formula  symmetry  theory  result  lab value
NiMn2S3  P63/mcm  r2SCAN+rVV10  spin polarisation of a current along its best direction 0.0 %; largest altermagnetic splitting 0.00 eV; mean altermagnetic splitting 0.000 eV; lead of the best altermagnetic order over the best other -12.4 meV per magnetic atom  -
rhombohedral GaVMo2O6  R-3  r2SCAN+U  density 6.21 g/cm³; energy above competing phases 7 meV/atom  -
Co2ICl3  C2  r²SCAN  net magnetic moment 0.00 μB/atom  -
Cs<sub>2</sub>MnO<sub>3</sub>  C2/m  r2SCAN+U  density 4.59 g/cm³  -
MnRhSb  P4/nmm  r²SCAN  formation energy -0.41 eV/atom  -
CsCoCrCl6  F-43m  r²SCAN  formation energy -1.39 eV/atom  -
Li<sub>2</sub>TiTeO<sub>6</sub>  R3  r2SCANh  computed band gap 3.91 eV  Li2TiTeO6 (Pnn2): band gap = 3.67 eV
CdInBr<sub>3</sub>  Cmcm  r2SCAN+rVV10  net magnetic moment 0.00 μB/atom  -